Compound, Symmetry, experimental value, Method, Remark, Result
hexagonal Pr₃Ga₃Ge₂O₁₀S₃, P6̄2c, -, AM05, -, mean atomic volume 15.5 A^3/atom
cubic W, Im3̄m, "a = 3.165 Å (bcc, 298 K, average of several determinations, X-ray diffraction)", AM05, -, unit-cell parameter a 3.147 Å
PtSe2, P-3m1, -, HSE06+D3, -, ΔE_f -0.46 eV atom⁻¹
crocoite (PbCrO₄), -, "b = 7.434 Å (290 K, time-of-flight neutron powder diffraction, on the paper's own axes)", r²SCAN+D3, D3 may have made this false, unit-cell parameter a 6.773 Å; cell parameter along the b axis 7.392 Å; c-axis lattice parameter 8.701 Å; unit cell parameter beta 127.41 °
rock-salt RbI, -, "longitudinal speed of sound = 2.245 km/s (298 K), transverse speed of sound = 1.2 km/s (at 298 K), Debye temperature = 106 K (NaCl type, calorimetric)", AM05, -, longitudinal velocity of sound 2.11 km s⁻¹; v_T 1.18 km s⁻¹; Debye characteristic temperature 102 K
CaAl4O7, C2/c, "a = 12.894, b = 8.89, c = 5.449 Å (powder, X-ray diffraction, on the paper's own axes)", PBEsol, -, unit-cell parameter a 12.890 Å; cell parameter along the b axis 8.903 Å; c-axis lattice parameter 5.439 Å; unit cell parameter beta 106.96 °
rock-salt RbCl, -, zone-centre TO phonon = 116 cm⁻¹ (infrared reflectivity oscillator fit), optB88-vdW, -, long-wavelength transverse optical (TO) phonon frequency 126 cm-1
A-type La₂O₃, -, "a = 3.938, c = 6.128 Å (hexagonal A-type)", MS2, -, unit-cell parameter a 3.916 Å; c-axis lattice parameter 6.079 Å
double perovskite Ca₃WO₆, -, volume = 12.91 Å³/atom (diffraction), HSEsol, -, mean atomic volume 12.5 A^3/atom
face-centered cubic Al, -, "longitudinal speed of sound = 6.42 km/s (approximate), transverse speed of sound = 3.08 km/s (polycrystal, 293 K), Debye temperature = 394 K (fcc, mean value)", r²SCAN+D4, -, longitudinal velocity of sound 7.46 km s⁻¹; v_T 4.03 km s⁻¹; Debye characteristic temperature 534 K
delafossite PdCrO₂, -, -, r²SCAN+U, -, C33 546 GPa; C44 47.3 GPa; C66 76.7 GPa
B11 ZrAg, -, "a = 3.471, c = 6.603 Å (B11)", PBEsol, -, c-axis lattice parameter 6.525 Å